Simulation summary

PBEsol+U run on triclinic CuWO₄, Cr_W defect, 1 in 4 (remark: not the ground state) finished: M_tot per cell = 4 μ_B, largest on-site spin moment = 0.679 μ_B
DFT-PBEsol run on Fe8N, (101) film, about 8 Å thick finished: a = 5.571 Å, unit-cell edge length b = 8.292 Å, average nearest-neighbor distance ⟨d_NN⟩ = 1.992 Å, distance between the outermost atomic planes = 6.715 Å
hybrid DFT (HSE06) run on NaBaBO₃ [C2/m, no. 12], H_O defect (site 1 of 2), 1 in 24 finished: computed maximum gap around the Fermi energy = 3.849 eV, computed gap between the highest occupied and lowest unoccupied levels = 1.577 eV, M_tot per cell = 1 μ_B, largest on-site spin moment = 0.070 μ_B
DFT-PBEsol run on Pd₃Ag₂Al [C2/m, no. 12], neutral V_Pd defect (13-fold site), 36-atom cell finished: density of states N(E) averaged over approximately E_F ± 0.4 eV = 0.276 states/eV per atom
r2SCAN+rVV10 run on PtCu2Ni4 [P-1] (remark: doubtful: it includes the strain energy of another functional's geometry) finished: mixing energy relative to PtNi₆ and PtCu₆ in the R3̄ structure = 43.28 meV atom⁻¹
AM05 run on Al₈P₂As₃Sb₃ [Cm, no. 8], neutral V_Al defect (site 1 of 8), 32-atom cell, from the pure elements (remark: doubtful: it includes the strain energy of another functional's geometry) finished: formation energy = 2.6 eV
r2SCAN+rVV10 run on PdGeS₃ [C2/m, no. 12], Si_Ge defect, 1 in 6 finished: a = 14.15 Å, unit-cell edge length b = 3.453 Å, c-axis length = 9.114 Å, average distance from the dopant site to its 4 nearest neighbors = 2.143 Å, change in cell volume per atom = -0.502 %
r2SCAN+rVV10 run on β-Li3TaO4 [C2/c], Ni substituting for Li (site 1 of 3), 1 in 12 finished: computed maximum gap around the Fermi energy = 1.399 eV, computed gap between the highest occupied and lowest unoccupied levels = 1.399 eV; vs observed: undoped Li3TaO4 (C2/c): smallest direct gap = 4.85 eV (diffuse reflectance)